First-principles data

tetragonal Ta5W4Mo [P4/mmm] by WC -> density of states N(E) averaged over approximately EF ± 0.2 eV 0.703 states/eV per atom
tetragonal sodium metaniobate [P4mm], +1.8% [001]/[110] shear strain by DFT-PBEsol -> calculated direct gap Eg,dir 2.834 eV [experimental value: unstrained NaNbO3 (Pbcm): smallest direct gap = 4.45 eV (295 K, spectroscopic ellipsometry)]